Calculated properties

crystal; symmetry; system; theory; remark; result; lab value
tetragonal cadmium telluromolybdate; P-42_1m, #113; on the r2SCAN+rVV10 structure; HISS; -; computed bandgap energy 4.83 eV; band gap 3.59 eV (tetragonal)
cubic La3Se4; I-43d, #220; -; r2SCAN; -; formation energy from the elements -2.30 eV per atom; formation enthalpy -1340 kJ/mol, or -1.984 eV/atom (298 K)
NaCl-type lanthanum antimonide; -; on the r2SCAN+rVV10 structure; mTASK; -; computed bandgap energy 0.23 eV; band gap 0 eV (NaCl type, a metal, no gap)
hexagonal ZrIrSn; P-62c, #190; -; vdW-DF3-opt2; -; formation energy from the elements -0.76 eV per atom; -
Mg3Al2Si3O12; Ia-3d; -; rev-vdW-DF2; without LO-TO splitting; highest optical phonon frequency at Γ 1031 cm-1; -
Na2O2; P-62m; -; HSE06; -; computed min. direct gap 4.44 eV; -
cubic boron arsenide; -; on the r2SCAN structure; DD-RSH-CAM with spin-orbit coupling; -; computed bandgap energy 1.73 eV; band gap 1.81 eV (cubic)
B2 LaMg; Pm-3m; -; vdW-DF2; -; formation energy from the elements -0.14 eV per atom; formation enthalpy -4.3 kcal/mol (298 K)